{"compound": "LaIr3", "space_group": "R-3m", "method": "DFT-r2SCAN", "V/N [A^3/atom]": 18.6}
{"compound": "otavite (cadmium carbonate)", "observed": "bulk modulus = 98 GPa (powder, 295 K, X-ray P-V data to 7.3 GPa)", "method": "vdW-DF3-opt2", "bulk modulus [GPa]": 101}
{"compound": "B2 cesium chloride", "observed": "C44 = 8 GPa (CsCl structure, single crystal, 298 K, adiabatic, ultrasonic)", "method": "DFT-HSE06", "elastic constant C33 [GPa]": 34.4, "elastic constant C44 [GPa]": 5.9, "elastic constant C66 [GPa]": 5.9}
{"compound": "cubic elpasolite Cs₂KMnF₆", "method": "RPBE", "Mn spin moment [μB]": 3.22}
{"compound": "cubic strontium titanate", "space_group": "Pm3̄m", "observed": "band gap = 3.2 eV (bulk)", "method": "PBE0", "calculated band gap [eV]": 4.11}
{"compound": "cubic europium titanate", "observed": "bulk modulus = 180.9 GPa (cubic perovskite, powder, 300 K, high-pressure x-ray diffraction)", "method": "rVV10", "bulk modulus [GPa]": 179}
{"compound": "Na₂In₂GeS₆", "space_group": "Cc", "observed": "a = 12.165, b = 7.821, c = 12.236 Å (single crystal, 293 K, single-crystal X-ray diffraction, on the paper's own axes)", "method": "DFT-r2SCAN", "unit-cell parameter a [angstrom]": 12.154, "unit-cell parameter b [angstrom]": 7.922, "cell parameter along the c axis [angstrom]": 12.405, "β [degrees]": 108.70}
{"compound": "scheelite-type calcium molybdate", "space_group": "I4₁/a", "observed": "shear modulus = 40 GPa (tetragonal, single crystal, 298 K, Hill average of single-crystal constants, adiabatic, ultrasonic pulse), Young's modulus = 103 GPa, Poisson's ratio = 0.291 (293 K, Hill average from single-crystal elastic constants), C11 = 144 GPa (powellite, single crystal, 298 K), C12 = 64.8 GPa (single crystal, 293 K), C13 = 46.6 GPa (tetragonal, single crystal, 298 K)", "method": "optB88-vdW", "G_iso [GPa]": 39.2, "Young's modulus (isotropic average) [GPa]": 102, "orientation-averaged Poisson's ratio": 0.296, "elastic constant C11 [GPa]": 147, "elastic constant C12 [GPa]": 63.6, "elastic constant C13 [GPa]": 50.2}
{"compound": "Mn5Si3-type Zr₅Si₃", "space_group": "P6₃/mcm", "observed": "Debye temperature = 434 K (calorimetric, low-temperature specific heat)", "method": "r²SCAN+rVV10", "v_L [km/s]": 6.61, "transverse speed of sound [km/s]": 3.92, "Debye temperature T_D [K]": 483}
{"compound": "BaCuSeF", "space_group": "P4/nmm", "method": "r²SCAN-L", "V/N [A^3/atom]": 20.4}
{"compound": "MgBr₂ (magnesium bromide)", "space_group": "P3̄m1", "method": "revPBE+D3", "V/N [A^3/atom]": 25.9}
{"compound": "tetragonal neodymium vanadate", "observed": "highest zone-centre phonon = 871 cm⁻¹ (Raman)", "method": "vdW-DF3-opt2", "remark": "without LO-TO splitting", "highest phonon wavenumber at q = 0 (without LO–TO splitting) [cm⁻¹]": 877}
{"compound": "Heusler Ru₂TiSn", "space_group": "Fm3̄m", "method": "B3LYP", "V/N [A^3/atom]": 15.6}
{"compound": "YAg₂", "space_group": "I4/mmm", "observed": "a = 3.701, c = 9.201 Å (MoSi2 type)", "method": "revPBE+D3", "unit-cell parameter a [angstrom]": 3.656, "cell parameter along the c axis [angstrom]": 9.142}
{"compound": "pyrochlore silver antimonate", "observed": "band gap = 2.3 eV (powder, spectroscopic ellipsometry)", "method": "r²SCAN+rVV10", "calculated minimum direct energy gap [eV]": 0.95}
{"compound": "Cd₄As₂I₃", "space_group": "Pa3̄", "method": "HSEsol", "formation energy [eV atom⁻¹]": -0.43}
{"compound": "α-beryllium oxide", "observed": "zone-centre TO phonon = 678 cm⁻¹ (wurtzite, A1, Raman spectroscopy)", "method": "r²SCAN+D3", "remark": "the highest polar mode's", "zone-centre transverse optical phonon frequency [cm⁻¹]": 749}
{"compound": "orthorhombic perovskite scandium aluminate", "method": "RPBE", "formation energy [eV atom⁻¹]": -3.03}
{"compound": "Cd₄As₂Br₃", "space_group": "Pa3̄", "method": "RPBE", "formation energy [eV atom⁻¹]": -0.52}
{"compound": "Ruddlesden-Popper Ba₃Zr₂S₇", "space_group": "P4₂/mnm", "method": "rev-vdW-DF2", "formation energy [eV atom⁻¹]": -2.02}
{"compound": "cassiterite (tin dioxide)", "method": "r²SCAN+D4", "remark": "the highest polar mode's", "zone-centre transverse optical phonon frequency [cm⁻¹]": 605}
{"compound": "yellow-phase cesium tin iodide", "space_group": "Pnma", "observed": "volume = 43.59 Å³/atom (300 K, diffraction)", "method": "DFT-PBEsol", "V/N [A^3/atom]": 42.7}
{"compound": "3R-indium monoselenide", "observed": "a = 4.015 Å (rhombohedral)", "method": "revPBE", "remark": "it relaxed far from the starting structure", "unit-cell parameter a [angstrom]": 4.132, "cell parameter along the c axis [angstrom]": 33.887}
{"compound": "hexagonal La2O2S", "space_group": "P-3m1", "observed": "formation enthalpy = -1724 kJ/mol (powder, average of compiled experimental values)", "method": "DFT-PBEsol", "formation energy [eV atom⁻¹]": -3.21}
{"compound": "cubic dysprosium oxide", "observed": "a = 10.65 Å (D5_3 (bixbyite type), diffraction)", "method": "HSEsol", "unit-cell parameter a [angstrom]": 10.514}
{"compound": "Cs₃As (cesium arsenide)", "space_group": "P6₃cm", "method": "optB88-vdW", "formation energy [eV atom⁻¹]": -0.42}
{"compound": "FeB-type LaSi", "space_group": "Pnma", "observed": "formation enthalpy = -130 kJ/mol (298 K)", "method": "BEEF-vdW", "formation energy [eV atom⁻¹]": -0.72}
{"compound": "antifluorite beryllium carbide", "method": "DFT (LDA)", "bulk modulus [GPa]": 217}
{"compound": "zinc-blende aluminum arsenide", "space_group": "F4̄3m", "observed": "bulk modulus = 77 GPa (zincblende)", "method": "PET-OMAD, Reuss's bound at 300 K, on a structure that the potential relaxed and DFT didn't", "bulk modulus [GPa]": 66}
{"compound": "U3Si", "space_group": "I4/mcm", "method": "B3LYP", "U spin moment [μB]": 1.63}
{"compound": "ilmenite-type cobalt titanate", "method": "PBE+U", "remark": "the highest polar mode's", "zone-centre transverse optical phonon frequency [cm⁻¹]": 653}
{"compound": "MnPt", "space_group": "P4/mmm", "method": "HSE06, corrected for spin-orbit coupling", "formation energy [eV atom⁻¹]": -0.84}